Computed values

β-gallium(II) sulfide, freestanding sheet, 2-layer by DFT-HSE06 -> ionization potential 6.5 eV; vs experiment: GaS (P63/mmc): ionisation energy = 6.5 eV (ultraviolet photoemission in ultrahigh vacuum)
ZrTi2N3 (P-3m1) by DFT-PBE -> density of electronic states g(E) within roughly 0.2 eV on either side of the Fermi level 0.361 states/eV per atom